DFT results

tetragonal SrHfO3 (I4/mcm, #140) was studied in PBE0@PBE, where its calculated minimum direct band gap equals 6.717 eV. In the lab, SrHfO3 (Pnma) shows a band gap of 6.1 eV (film, spectroscopic ellipsometry).
Mo1 Se4 Ta1 (P-6m2, #187) ((0001) biaxial strain, ε = -1.5%) was studied in PBE+D3(BJ), where its a-axis length equals 3.303 Å, its c equals 12.72 Å, its density ρ equals 8.189 g cm⁻³, its mean nearest-neighbour distance equals 2.552 Å, its minimum first-shell coordination distance d_min of Ta equals 2.572 Å and its longest Ta bond length in the first coordination shell equals 2.572 Å.